Simulation summary

| compound | space group | case | method | computed min. direct gap [eV] | expt. |
|---|---|---|---|---|---|
| CsPbBr$_{2}$Cl | P4/mmm, tetragonal | -2% biaxial strain parallel to (110) | r2SCAN+rVV10 | 1.441 | unstrained CsPbBr2Cl (alloy, Pnma): band gap = 2.59 eV |
| Ba2ZrSnO6 | P4/mmm | - | DFT (LDA) | 2.506 | BaZr0.5Sn0.5O3 (alloy, Pm-3m): band gap = 4.2 eV (UV-vis diffuse reflectance at room temperature) |